rhombohedral Ga$_{2}$GeLi$_{2}$Ni$_{2}$ (space group R3m); r2SCAN meta-GGA; bulk modulus 84 GPa
orthorhombic CoGe$_{2}$Rh (space group Pmn2$_{1}$); r2SCAN meta-GGA; bulk modulus 161 GPa
tetragonal As$_{8}$In$_{9}$RbTe$_{2}$ (space group P-4m2); r²SCAN+rVV10; bulk modulus 48 GPa
tetragonal Nb$_{2}$O$_{3}$Ti (space group P4/mmm); r2SCAN meta-GGA; bulk modulus 250 GPa
Hf3SbN3 (space group C2/m); r2SCAN meta-GGA; bulk modulus 151 GPa
tetragonal Pt$_{8}$Sn (space group I4/mmm); r2SCAN meta-GGA; bulk modulus 252 GPa
trigonal BaBiF$_{6}$Rb (space group P3); r²SCAN+U; bulk modulus 50 GPa
Pt9Al (space group P-62m); r2SCAN meta-GGA; bulk modulus 260 GPa
Hg2In8SnSe3S13 (space group R3m); r2SCAN meta-GGA; bulk modulus 61 GPa
orthorhombic N$_{3}$Nb$_{4}$O$_{5}$ (space group Pmm2); r2SCAN meta-GGA; bulk modulus 189 GPa
orthorhombic nickel dioxide (space group Pnnm); r²SCAN+rVV10; bulk modulus 248 GPa
triclinic Cs$_{2}$Ge$_{4}$NiPt$_{3}$ (space group P1); r2SCAN meta-GGA; bulk modulus 74 GPa
cubic aluminum antimonide (space group Pm-3n); r²SCAN+rVV10; bulk modulus 43 GPa [experimental value: AlSb (F-43m): bulk modulus = 59 GPa (polycrystal, 298 K)]
rhombohedral Mg$_{3}$MoO$_{6}$ (space group R-3); r2SCAN meta-GGA; bulk modulus 146 GPa
Si2TeO7 (space group Pa-3); r2SCAN meta-GGA; bulk modulus 97 GPa
orthorhombic ordered Ba$_{0.5}$Sr$_{0.5}$PtO$_{3}$ (space group Pmmn); r2SCAN meta-GGA; bulk modulus 158 GPa
rhombohedral Ag$_{3}$BiNa$_{9}$Nb$_{3}$O$_{16}$ (space group R3m); r2SCAN meta-GGA; bulk modulus 76 GPa
trigonal B$_{2}$F$_{6}$Po (space group P3$_{1}$); r²SCAN+rVV10; bulk modulus 8 GPa
SrGaAlSiO6 (space group P21/c); r2SCAN meta-GGA; bulk modulus 145 GPa
tetragonal Ga$_{2}$LiN$_{4}$P (space group I-4); r2SCAN meta-GGA; bulk modulus 181 GPa
tetragonal lead monoxide (space group P4/nmm); r2SCAN meta-GGA; bulk modulus 24 GPa [experimental value: bulk modulus = 23.1 GPa (powder, high-pressure X-ray diffraction)]
HgBe3Te4 (space group I-42m); r²SCAN+rVV10; bulk modulus 56 GPa
tetragonal Al$_{2}$Zn$_{3}$Zr (space group P4/mmm); DFT-LDA; bulk modulus 111 GPa
orthorhombic C$_{3}$Ta$_{2}$W (space group Immm); r2SCAN meta-GGA; bulk modulus 352 GPa
ZrTi3Si4 (space group Pmmn); r2SCAN meta-GGA; bulk modulus 152 GPa
Sr4AlTi3O12 (space group Im-3m); r2SCAN meta-GGA; bulk modulus 183 GPa
tetragonal AlFO$_{3}$Zn$_{2}$ (space group P4$_{1}$); r2SCAN meta-GGA; bulk modulus 159 GPa
SrCrN2 (space group P21/c); r2SCAN meta-GGA; bulk modulus 92 GPa
rhombohedral scandium aluminate (space group R3c); r2SCAN meta-GGA; bulk modulus 195 GPa [experimental value: ScAlO3 (orthorhombic perovskite, Pnma): bulk modulus = 232 GPa (298 K)]
hexagonal F$_{2}$OSeTb$_{2}$ (space group P6$_{3}$/m); r2SCAN meta-GGA; bulk modulus 100 GPa
Fe5Pt2 (space group I4/mmm); r2SCAN meta-GGA; bulk modulus 191 GPa
Sr2InO3Cl (space group P-421m); r²SCAN+rVV10; bulk modulus 83 GPa